Crystal	Space group	Case	Theory	Remark	Result	experiment
Hf2Ti2P	P-3m1, trigonal	-	r²SCAN	-	frequency of the lowest Γ-point optical mode (negative values denote imaginary frequencies) 86.66 1/cm	-
ordered Zr2Ge0.5Si0.5	I422, tetragonal	-	HISS	-	theoretical band-gap energy 0.00 eV	-
Ti3ZnN2	P63/mmc	-	PET-MAD-S 1.6 (machine-learned potential)	-	bulk elastic modulus 161 GPa	-
MgAgZn4Al6	C2/m	-	PET-OMAD-S (machine-learned potential)	-	bulk elastic modulus 72 GPa	-
YAP (yttrium monoaluminate)	-	(001) plane strained biaxially by -0.8%	HSE06+BSE	-	BSE refractive index at 589 nm 2.034	unstrained YAlO3 (Pnma): refractive index = 1.938 (at 589 nm)
HfZrTiTe6	P312, trigonal	-	HSE06+D3(BJ)	-	frequency of the lowest Γ-point optical mode (negative values denote imaginary frequencies) 71.68 1/cm	-
LaSc3N4	P4/mmm, tetragonal	-	r²SCAN-L	-	electronic density of states near the Fermi level (within about 0.2 eV) 0.134 states/eV per atom	-
CaLaCoNi	Amm2, orthorhombic	-	GGA-PBEsol	-	atomic volume 21.0 Å³/atom	-
W2IrRh5	Amm2, orthorhombic	-	PET-OMat-S (machine-learned potential)	-	atomic volume 14.4 Å³/atom	-
MgLaNi2P2	P-3m1, trigonal	-	SevenNet-l3i5 (machine-learned potential)	-	shear modulus (VRH average) 48.29 GPa; E_VRH 128.8 GPa; C11 218.3 GPa; C12 101.2 GPa; C13 98.88 GPa; C33 148.2 GPa	-
ZrPtS4	C2/m, monoclinic	-	BEEF-vdW	doubtful: it relaxed to a cell whose proportions differ from the given one's by over 8%	atomic volume 23.0 Å³/atom	-
cadmium(II) selenide (CdSe)	P6_3/mmc, hexagonal	-	SevenNet-l3i5 (machine-learned potential)	-	atomic volume 24.0 Å³/atom	CdSe (P63mc): volume = 28.05 Å³/atom (diffraction)
Hf2Pd3Ag	P4mm, tetragonal	-	LDA	-	atomic volume 16.4 Å³/atom	-
Y2CoPdC	P4/mmm	-	PBEsol+DMFT	-	largest long-lived d-shell local moment in the paramagnetic state 0.207 μ_B; max. d-shell μ_inst 1.481 μ_B; ratio of the quasiparticle effective mass to the band mass 1.218	-
In2Al5As6Sb	R3m, rhombohedral	-	LDA	-	E_form -0.34 eV atom⁻¹	-
BeCdSeTe	I2_12_12_1, orthorhombic	-	GGA-PBEsol	-	Θ_D (elastic) 246.6 K	-